DFT results

crystal; space group; case; measured; functional; remark; result
Zr3V3SiAs2; P-62m, hexagonal; at the lattice parameters of Zr3Ti3SiAs2; -; HSE06; -; calculated energy band gap 0.00 eV
RhCu2Al; P4mm; -; -; PET-OMat-S (machine-learned potential); -; formation energy -0.39 eV/atom
InAlPSb; R3m, rhombohedral; -; -; PET-OMat-S (machine-learned potential); without LO-TO splitting; highest Γ-point phonon frequency 333 cm^-1
sodium molybdenum thallium fluoride (NaMoTl2F6); Fm-3m, cubic; (111)-plane biaxial strain: +1%; unstrained NaMoTl2F6 (Fm-3m): volume = 16.17 Å³/atom (diffraction); r2SCAN; -; volume per atom 16.1 A^3/atom